{"compound": "ordered In₀.₅Ga₀.₅Sb", "space_group": "P2/m", "method": "PBEsol", "volume per atom [Å³/atom]": 25.7}
{"compound": "Sr2CdI6", "space_group": "P-31m", "method": "LDA", "bulk modulus B_0 [GPa]": 14}
{"compound": "Zn₇S₄Se₃", "space_group": "R3m", "method": "PET-OMat-S (machine-learned potential)", "volume per atom [Å³/atom]": 21.6}
{"compound": "TaNbAs₂P₂", "space_group": "P-1", "method": "PBEsol", "bulk modulus B_0 [GPa]": 154}
{"compound": "BiSAt", "space_group": "P2₁/m", "system": "+4.5% uniaxial strain along [100], other dimensions held", "method": "r²SCAN+D3(BJ)", "lowest optical phonon frequency at Γ (imaginary shown as negative) [cm-1]": 36.29}
{"compound": "LiAgCdSiSe₃Te", "space_group": "P1", "method": "r2SCAN", "hole effective mass (harmonic mean over directions) [m_0]": 0.903, "ω_max(Γ) of the simulation cell [cm-1]": 413.5, "energy of mixing ΔE_mix (reference states: Ag₂CdSiSe₃Te and Li₂CdSiSe₃Te, both in space group Cm) [meV per atom]": -2.340}
{"compound": "Ba₂La₂AsP", "space_group": "Imma", "method": "PBEsol", "volume per atom [Å³/atom]": 30.7}
{"compound": "L12 Pt₃Cd", "system": "-0.8% biaxial strain in the (001) plane", "method": "HSE06", "volume per atom [Å³/atom]": 15.9}
{"compound": "rock-salt ZnO", "space_group": "Fm-3m", "system": "+0.5% uniaxial strain along [001]", "method": "rigid-ion Morse (force field)", "volume per atom [Å³/atom]": 9.1, "observed": "unstrained ZnO (P63mc): volume 11.80 Å³/atom (diffraction)"}
{"compound": "Pt2CuAl", "space_group": "Fm-3m", "method": "EAM (force field)", "volume per atom [Å³/atom]": 13.7}
{"compound": "Ba2V2Se2OF2", "space_group": "I4/mmm", "system": "+0.75% uniaxial strain along [100]", "method": "HSE06", "remark": "not the ground state", "largest single-site spin moment (m_max) [Bohr magnetons]": 2.395, "strain-induced change in total energy [meV per atom]": 0.417, "uniaxial stress (tension positive) [GPa]": 0.905}
{"compound": "Mg₄ZnCdO₆", "space_group": "C2/m", "method": "LDA", "volume per atom [Å³/atom]": 9.7}